First-principles data

compound, symmetry, system, theory, remark, V/N [Å³ per atom], experimental value
rutile SnO2, P42/mnm, +0.8% uniaxial strain along [001], PBE+D3(BJ), -, 12.4, unstrained SnO2 (P42/mnm): volume 11.91 Å³/atom (diffraction)
SiGe, R3m, +1% biaxial strain in the (0001) plane, GGA-PBE, -, 22.5, -
Cd2HfZrO6, P4/mmm, -, r²SCAN, -, 13.6, -
AlAsBSb, "R3m, no. 160", -0.75% isotropic strain within the (0001) plane, PET-OMat-S (machine-learned potential), doubtful: it relaxed to a cell whose proportions differ from the given one's by over 8%, 20.6, -
tetragonal Al3Zr, -, under 2 GPa, PET-OMat-S (machine-learned potential), -, 17.1, Al3Zr (I4/mmm) at ambient pressure: volume 17.34 Å³/atom (diffraction)
indium vanadium oxide InVO4, "I4_1/a, no. 88", -, PW91, -, 11.5, InVO4 (Cmcm): volume 13.53 Å³/atom (diffraction)
B2Cd2O5, "P-1, no. 2", +1.5% isotropic strain within the (010) plane, PET-OMAD-S (machine-learned potential), -, 11.8, "unstrained B2Cd2O5 (P-1): volume 11.68 Å³/atom (293 K, diffraction)"
L12-ordered Au3Cu, -, -, r²SCAN, -, 16.1, volume 15.76 Å³/atom (diffraction)